First-principles data

ErFe3Ge2 in P6/mmm by r2SCAN => mean energy of a set of vacancies 1.97 eV
BiPdS in P213, no. 198, (210) surface by r2SCAN => work function 4.7 eV
Al3LiTi2 in P4/mmm, no. 123, (103) surface, slab: large by r2SCAN => adsorption energy of O by r2SCAN -2.827 eV
Se2Zr in R-3m, no. 166 by r2SCAN+rVV10 => net moment 0.0 μB per atom
AgAl2CuO4 in P-6m2, no. 187 by r2SCAN (remark: no self-trapped carrier was found) => hole self-trapping energy 0.00 eV
anti-Th3P4-type Sb3Y4 by r2SCAN => volume 28 Å³ per atom [observed: volume 26.47 Å³/atom (diffraction)]
As2CaZn2 in P-3m1, no. 164 by r2SCAN => volume 21 Å³ per atom [observed: volume 21.03 Å³/atom (diffraction)]
pyrite-type ZnSe2 in Pa-3 by r2SCAN+rVV10 => net moment 0.0 μB per atom
tetragonal PbTiO3 in P4mm by HSE06 => calculated least direct gap 3.98 eV, calculated band gap with spin-orbit coupling 3.05 eV
Mo2O8Zr in P-3m1, no. 164 by r2SCAN, of the electrons alone, at long wavelengths => birefringence 0.165, refractive index 1.972
ThPt2Zn4 in P42/mnm, (111) surface by r2SCAN => work function 3.7 eV
In3S2Se2 in C2/m, no. 12 by r2SCAN+rVV10 => bulk modulus 48 GPa
As3CaTh2 in Immm, no. 71 by r2SCAN+rVV10 => volume 27 Å³ per atom
Mg2Pt9W in P4/mmm, no. 123 by r2SCAN => density 18.11 g/cm³, energy above competing phases -5 meV/atom, cohesive energy 5.74 eV/atom, states at Fermi level 0.60 per eV per atom
antifluorite Rb2Se by r2SCAN+rVV10 => energy of formation -1.3 eV per atom
CdIn4Sb4Se in R3m, no. 160, start: HSE06 by GW (G0W0 from HSE06) => calculated band gap 0.3 eV
AgCs2NbS4 in Fddd, no. 70 by r2SCAN => volume 33 Å³ per atom [observed: volume 32.21 Å³/atom (diffraction)]
HgMg2Se3 in Cmc21, no. 36 by r2SCAN => volume 27 Å³ per atom
ordered In0.25Al0.75Sb in P-43m, no. 215, Zn substitutional on In (Zn_In) by a hydrogen-like model (on r2SCAN+rVV10's band mass) (remark: a hydrogen-like estimate) => defect's acceptor level, above the valence-band top 0.05 eV, defect's deepest level, from the nearer band edge 0.05 eV
CsCl-type InNi by r2SCAN => density 9.54 g/cm³, energy above competing phases 106 meV/atom, cohesive energy 3.64 eV/atom, states at Fermi level 0.43 per eV per atom
Bi2CdSr2 in Cmc21, no. 36 by HSE06 with spin-orbit coupling => narrowing of HSE06's band gap by spin-orbit coupling 0.47 eV
Heusler Ag2InLi by r2SCAN => net moment 0.0 μB per atom
GeSbSeTe2 in Cmc21, no. 36 by r2SCAN+rVV10 => net moment 0.0 μB per atom
Bi2MnNiO6 in P21/c, no. 14 by r2SCAN => shear modulus 67 GPa, Young's modulus 176 GPa
HfS4Sr2 in Pbca, no. 61, neutral S vacancy defect (Vac_S), S-rich regime by r2SCAN => defect formation energy 3.6 eV
Ho5Tl4 in P63/mcm, no. 193, (11-21) surface by PBEsol => surface energy 1.2 J/m²
Ba2Ge4Pd5 in Cmce, no. 64, (221) surface by r2SCAN => surface energy 0.9 J/m²
ScCoSn in Pnma by r2SCAN => largest atomic moment 1.38 μB, magnetisation 0.00 T, size of the spin polarisation at Fermi level 0.00 %, lead of parallel spins over the best other order -61 meV per magnetic atom
BaGe2Li3 in C2/m, no. 12 by r2SCAN => net moment 0.0 μB per atom
O6Ti2W in P-31m, no. 162 by r2SCAN+U => largest atomic moment 0.94 μB, magnetisation 0.24 T, lead of parallel spins over the best other order 2 meV per magnetic atom
O2PbPd in Imma, no. 74 by r2SCAN => energy of formation -0.9 eV per atom
BNbO4 in I41/amd, no. 141 by HSE06 => calculated least direct gap 4.27 eV, calculated band gap with spin-orbit coupling 4.24 eV